DFT results

r²SCAN gives monoclinic Sr5Ca3Si4 (Pm) a formation enthalpy of -0.52 eV atom⁻¹.
r2SCAN+rVV10 gives monoclinic SrSn2Cl6·5H2O (C2/c) an effective electron mass at 2° to the [10−1] direction of 2.1 m_0, an electron effective mass along b of 2.9 m_0 and an electron effective mass me* at 25° from the (001) normal of 5.4 m_0.
r2SCAN+rVV10 predicts that monoclinic AgMgInSe3 (Cm) has a B/G of 3.89, a longitudinal sound velocity of 3.76 km/s, a shear wave velocity of 1.64 km/s, a Debye sound velocity vD of 1.85 km/s, a Debye temperature TD of 184 K and a minimal lattice thermal conductivity (k_min) of 0.43 W m-1 K-1.
r2SCAN+rVV10 shifted to the HSE06 gap predicts that tetragonal AcSeI (P4/nmm) has a direct-transition absorption onset at α = 1 × 10⁴ cm⁻¹ of 3.69 eV, a calculated absorption onset energy minus bandgap of 0.30 eV, a direct-transition absorption onset at α = 10 × 10⁴ cm⁻¹ of 3.92 eV, an α_dir(589 nm) of 0.00 per μm and an ideal solar cell efficiency for a 0.5 μm thick absorber with direct absorption only of 0.6 %.
r²SCAN predicts that tetragonal La2Ag4Al3Sn (P-4m2) has a nearest-neighbour Ag–Al distance of 2.55 angstrom, a nearest-neighbour Ag–Sn distance of 2.75 angstrom and a nearest-neighbour La–Ag distance of 3.40 angstrom.
r2SCAN+rVV10 predicts that monoclinic C14H20N4S (P2_1) has a nearest-neighbour H–N distance of 1.04 angstrom, a nearest-neighbour C–H distance of 1.08 angstrom, a nearest-neighbour C–N distance of 1.30 angstrom, a closest N–N contact distance of 1.33 angstrom and a nearest-neighbour C–S distance of 1.71 angstrom.
r²SCAN gives rhombohedral barium cyanamide (R-3c) a B0 of 40 GPa. When BaCN2 (tetragonal, I4/mcm) is measured, the bulk modulus is 69 GPa (powder, 300 K, high-pressure synchrotron X-ray diffraction in diamond anvil cell).
r²SCAN predicts that monoclinic Fe7Co (C2/m) has a density of states at the Fermi level of 0.63 per eV per atom.
r²SCAN gives hexagonal YPt2Sn (P6_3/mmc) a density of states at the Fermi level of 0.44 per eV per atom.
r2SCAN shifted to the HSE06 gap gives monoclinic Li2TiS3 (C2/m) a long-wavelength refractive index of 2.94, an electronic part of the relative permittivity (εel) of 8.64, an index of refraction n for 589 nm light of 4.43, a Δn (long-wavelength limit) of 0.325, a birefringence at a wavelength of 589 nm of 1.300 and a direct-transition absorption onset at α = 1 × 10⁴ cm⁻¹ of 1.97 eV.
r2SCAN+U predicts that W5O11(PO4)2 (P21) has a formation enthalpy of -2.28 eV atom⁻¹.
r2SCAN+U predicts that orthorhombic chromium(III) oxide (Pbcn) has an effective mass of electrons along the crystallographic a axis of 2.0 m_0, an electron effective mass along b of 3.7 m_0 and an electron effective mass along c of 18 m_0.
r2SCAN+rVV10 gives monoclinic KBiP2S7 (P2_1/c) an electron effective mass me* at 8° from the (001) normal of 0.83 m_0, an electron effective mass along b of 1.8 m_0 and a me* (8° from [100]) of 3.1 m_0.
r2SCAN+rVV10 predicts that RaCaAs2 (P-6m2) has a number of electrons in occupied 4s states per As atom of 1.8, an arsenic 4s band centre (filled states only, Fermi level at zero) of -9.98 eV, a number of electrons in occupied 4p states per As atom of 4.5 and an arsenic 4p band centre (filled states only, Fermi level at zero) of -1.91 eV.
r²SCAN gives La2Fe3CoSi4 (P-4m2) an absolute value of the nuclear quadrupole coupling constant of cobalt of 7.00 MHz and a highest Co NQR frequency of 1.45 MHz.
r²SCAN predicts that Li2CuF5 (C2/c) has a number of electrons in occupied 3d states per Cu atom of 8.7, a band center ε_3d − E_VBM of occupied Cu states of -3.35 eV, a number of electrons in occupied 2p states per F atom of 5.7 and a band center ε_2p − E_VBM of occupied F states of -2.04 eV.